Simulation summary

Task: estimate the r2SCAN+rVV10 result for Rb2 Se4 U1 Y1 in P2/m.
Answer: b-axis electron effective mass 0.34 m₀, electron mass 6° off the a-axis 0.41 m₀ and electron effective mass at 6° from the normal to the ab plane 0.71 m₀

Q: What does r2SCAN give for Ge2 Mg1 Ni1 in Cmcm?
A: The imaginary part of the dielectric constant due to interband transitions at 0.5 eV is 46, the imaginary part of the dielectric constant due to interband transitions at 0.75 eV is 48, the imaginary part of the dielectric constant due to interband transitions at 1 eV is 51, the imaginary part of the dielectric constant due to interband transitions at 1.25 eV is 35, the imaginary part of the dielectric constant due to interband transitions at 1.5 eV is 27 and the imaginary part of the dielectric constant due to interband transitions at 2 eV is 22.

Q: What does r2SCAN give for Nb2 Pt1 V1 in P42/mmc?
A: The V quadrupolar coupling constant CQ (absolute value) is 0.561 MHz and the highest zero-field quadrupole resonance frequency of the V nuclei is 0.120 MHz.

Q: What does r2SCAN give for HfZrCu6 in R-3?
A: The CIE L* is 78, the a* coordinate in CIELAB color space is -1, the CIE b* is 2 and the CIE 1976 a,b chroma is 3.

Q: What does r2SCAN give for Ag2 Cl4 Rb1 Tl1 in I222?
A: The r2SCAN band gap without spin-orbit coupling is 2.12 eV.

Q: What does HSE06 give for In1 O1 Rb1 Se1 in Pmc21?
A: The calculated Eg (direct) is 2.75 eV and the calculated Eg^SOC is 2.54 eV.

Task: estimate the r2SCAN result for Ga2 La5 P1 in Pnma.
Answer: net magnetization 0.00 μB/atom

Q: What does r2SCAN give for La2Fe2Ni15 in R-3m?
A: The formation energy per atom is -0.15 eV atom⁻¹.

Task: estimate the r2SCAN+rVV10 result for Ag1 K1 Na1 Sb1 in P21/m.
Answer: potassium 3p occupation number per atom 6.0, VBM-referenced center of mass of the occupied K 3p partial DOS -14.50 eV, silver 4d occupation number per atom 9.9, VBM-referenced center of mass of the occupied Ag 4d partial DOS -4.10 eV, antimony 5s occupation number per atom 1.7 and VBM-referenced center of mass of the occupied Sb 5s partial DOS -8.30 eV

Q: What does r2SCAN give for CaC6 in P63/mmc?
A: The bulk modulus B is 170 GPa.
As measured, CaC6 (rhombohedral, R-3m) has a bulk modulus of 119 GPa (300 K, synchrotron x-ray diffraction in diamond-anvil cell).

Q: What does r2SCAN give for Ga1 Hf2 Mo1 in P4/mmm?
A: The bulk modulus B is 142 GPa.

Task: estimate the r2SCAN result for the 155Gd Mössbauer spectrum of Gd2 O5 Re1 in P4/n.
Answer: isomer shift δ at the Gd site referred to a source embedded in SmPd3 0.57 mm/s, quadrupole coupling eQV_zz at the Gd site 8.48 mm/s, electric field gradient (EFG) Vzz at gadolinium nuclei 19.3 ×10²¹ V/m² and ηQ(Gd) 0.63

Q: What does r2SCAN+rVV10 give for Hg4TeSe2S in I-42m?
A: The DOS(EF) (with SOC) is 0.001 per eV per atom.

Task: estimate the r2SCAN+rVV10 result for At1 Gd1 O1 in P4/nmm.
Answer: O quadrupolar coupling constant CQ (absolute value) 0.202 MHz, highest zero-field quadrupole resonance frequency of the O nuclei 0.061 MHz, electric field gradient (EFG) Vzz at astatine nuclei -3.23 ×10²¹ V/m² and ηQ(At) 0.00

Task: estimate the r2SCAN+rVV10 result for BaSnTe2F in P4/nmm.
Answer: tellurium 5s occupation number per atom 1.8, EF-referenced center of mass of the occupied Te 5s partial DOS -10.60 eV, tellurium 5p occupation number per atom 4.5, EF-referenced center of mass of the occupied Te 5p partial DOS -1.86 eV, fluorine 2p occupation number per atom 5.7 and EF-referenced center of mass of the occupied F 2p partial DOS -4.88 eV

Q: What does r2SCAN give for Mn1 Pt2 Zn1 in I4/mmm (remark: metallic, and in good metals electrons carry most of the heat)?
A: The bulk-to-shear modulus ratio is 2.54, the longitudinal sound velocity is 4.40 km s⁻¹, the transverse sound velocity is 2.24 km s⁻¹, the Debye velocity is 2.51 km s⁻¹, the Debye temperature TD is 307 K and the minimal lattice thermal conductivity (k_min) is 0.83 W m⁻¹ K⁻¹.

Q: What does r2SCAN+rVV10 give for RaVSe3 in Cmc21?
A: The V–Se nearest-neighbor distance is 2.29 Å and the Ra–Se nearest-neighbor distance is 3.49 Å.

Q: What does r2SCAN+U give for Cs1 F6 Mg1 Ti1 in Imma?
A: The electron effective mass is 9.60 m₀.

Task: estimate the r2SCAN result for Cd13 K1 in Fm-3c.
Answer: mean atomic volume 23.7 Å^3/atom
Measurements on Cd13 K1 (Fm-3c) find a volume of 23.39 Å³/atom (diffraction).

Q: What does r2SCAN give for Hf3 Ru4 Sc1 in Pmmm?
A: The electric field gradient (EFG) Vzz at scandium nuclei is -0.48 ×10²¹ V/m², the ηQ(Sc) is 0.24, the Sc quadrupolar coupling constant CQ (absolute value) is 2.56 MHz and the highest zero-field quadrupole resonance frequency of the Sc nuclei is 0.545 MHz.

Q: What does r2SCAN+U give for O5 Ti3 in C2/m?
A: The separation of the two highest valence bands in the VBM spin channel is 0.55 eV.

Q: What does r2SCAN give for C3 Fe2 La1 in Cmcm?
A: The mean atomic volume is 12.7 Å^3/atom.

Q: What does r2SCAN give for Cu2Au2Bi in P4/mbm?
A: The electric field gradient (EFG) Vzz at copper nuclei is 1.68 ×10²¹ V/m², the ηQ(Cu) is 0.19, the Cu quadrupolar coupling constant CQ (absolute value) is 8.96 MHz, the highest zero-field quadrupole resonance frequency of the Cu nuclei is 4.51 MHz, the electric field gradient (EFG) Vzz at bismuth nuclei is -9.92 ×10²¹ V/m² and the ηQ(Bi) is 0.00.

Q: What does r2SCAN give for Ge2 Ni9 Si1 in P4/mmm?
A: The electric field gradient (EFG) Vzz at germanium nuclei is 0.54 ×10²¹ V/m², the ηQ(Ge) is 0.00, the Ge quadrupolar coupling constant CQ (absolute value) is 2.55 MHz, the highest zero-field quadrupole resonance frequency of the Ge nuclei is 0.424 MHz, the electric field gradient (EFG) Vzz at silicon nuclei is -0.36 ×10²¹ V/m² and the ηQ(Si) is 0.00.

Task: estimate the r2SCAN result for La2 Mn3 P4 Rh1 in P-4m2.
Answer: Rh magnetic moment 0.13 μB

Task: estimate the r2SCAN result for F6 Hg1 Ru1 in P-1.
Answer: average QTAIM atomic volume of Hg 18.4 Å3, average QTAIM atomic volume of Ru 10.5 Å3 and average QTAIM atomic volume of F 14.3 Å3

Q: What does r2SCAN+rVV10 give for Br4 Cs1 Nb1 S1 in C2?
A: The electron m* at 6° relative to the c axis is 0.91 m₀, the mn* at 6° to the bc-plane normal is 4.1 m₀ and the b-axis electron effective mass is 6.1 m₀.

Task: estimate the r2SCAN result for ScGa7N8 in Cm.
Answer: electron mass 18° off the a-axis 0.21 m₀, b-axis electron effective mass 0.21 m₀ and electron effective mass at 18° from the normal to the ab plane 0.22 m₀

Q: What does r2SCAN give for Ni9 Sb2 Si1 in P4/mmm?
A: The antimony 5p occupation number per atom is 3.5 and the EF-referenced center of mass of the occupied Sb 5p partial DOS is -5.61 eV.

Task: estimate the r2SCAN+rVV10 result for NiZr2Se6 in C2/m.
Answer: unscreened free-carrier plasma energy ħω_p 2.18 eV, lowest principal unscreened plasma frequency 0.39 eV, lowest plasmon energy 19.33 eV, solar absorptance αs (opaque) 64 %, daylight transmittance of a 10 nm film 46 % and hyperbolic window width 0.32 eV

Task: estimate the r2SCAN+rVV10 result for Sb1 Si1 in C2/m.
Answer: density of states effective mass of holes 1.4 m₀, effective density of states at the valence band edge at 300 K 4e+19 per cm³ and VB1–VB2 splitting 0.24 eV

Q: What does r2SCAN give for ordered In0.25Ga0.625Al0.125 in P-1?
A: The stiffness matrix element C45 is -5.8 GPa, the stiffness matrix element C46 is 2.8 GPa and the stiffness matrix element C56 is 7.3 GPa.